GGA-PBE run on wurtzite indium arsenide finished: mean atomic volume = 29.6 Å³/atom; vs expt.: InAs (F-43m): volume 27.79 Å³/atom (diffraction)